scheelite-type hafnium orthosilicate (I4<sub>1</sub>/a), biaxially strained by -1.2% in the (110) plane by HSE06 hybrid DFT => calculated smallest direct gap 6.872 eV
NbS<sub>2</sub> (niobium disulphide) (R-3m), biaxially strained by -1% in the (0001) plane by r2SCAN+D3(BJ) (remark: without LO-TO splitting) => top optical phonon 410 cm-1; vs lab value: unstrained NbS2 (3-layer polytype, R3m): highest zone-centre phonon 450 cm⁻¹ (Raman spectroscopy)
Bi1 Ge2 P3 Zn2 (C2) by r2SCAN+SOC => hole mass (harmonic mean over directions) 0.216 m_e
ordered Sn<sub>0.125</sub>Si<sub>0.375</sub>Ge<sub>0.5</sub> (P3m1) by DFT-LDA => volume 22.9 Å³/atom